Simulation summary

Crystal, Symmetry, Case, Functional, Remark, Computed smallest direct gap [eV], experiment
tetragonal ordered GaP0.5Sb0.5, P-4m2, +1% biaxial strain parallel to (001), HSEsol, -, 0.816, -
Hf2P2S, P-3m1, -, GW (G0W0 from PBE), -, 0.975, -
MgZn2HgSe4, Pmm2, +1% biaxial strain in the (001) plane, HSE06@PBE, -, 1.530, -
AgYOS, Pmm2, -, GW (G0W0 from PBE), -, 1.872, -
monoclinic ordered CuIn0.25Ga0.75O2, C2/m, -0.8% biaxial strain parallel to (001), DFT (LDA), -, 1.042, -
hexagonal caesium fluoride (CsF), P6_3/mmc, -, B3PW91, -, 7.104, -
trigonal B3NP2, P3m1, -0.75% uniaxial strain parallel to [11-20], revTPSS, -, 0.465, -
stannite-type CZGeS, -, using the Cu2ZnSnS4 cell parameters, HSEsol, -, 1.306, "unstrained Cu2ZnGeS4 (stannite, I-42m): band gap 2.25 eV (300 K, direct)"
orthorhombic ordered Zr0.5Ti0.5O2, Cmmm, -0.8% biaxial strain parallel to (100), DFT-HSE06, -, 3.819, "unstrained Zr0.5Ti0.5O2 (alloy, Pbcn): band gap 3.65 eV (diffuse reflectance at room temperature)"
monoclinic ScSbSTe2, Cm, -, DFT-PBEsol, doubtful: the gap is so narrow that the bands may be crossed or inverted, 0.198, -
rhombohedral SnHfCd2O6, R3, using the Zn2HfSnO6 cell parameters, DFT-r2SCAN, -, 3.177, -
InGa3Te2Se2, P3m1, at 4 GPa, DFT (LDA), doubtful: the gap is so narrow that the bands may be crossed or inverted, 0.050, -
cubic ordered Zn0.5Cd0.5Rh2O4, F-43m, -, HSE06@PBE, -, 2.331, -
rhombohedral ordered Mg0.25Zn0.75S0.75Se0.25, R3m, +1.5% uniaxial strain parallel to [1-100], DFT (LDA), -, 1.399, -
PbS, -, "sheet, on the lattice of SnS", rev-vdW-DF2, -, 1.656, -
rock-salt calcium monosulfide, Fm-3m, +2.4% biaxial strain parallel to (111), mBJ, doubtful: the gap is so narrow that the bands may be crossed or inverted, 0.114, unstrained CaS (Fm-3m): smallest direct gap 5.3 eV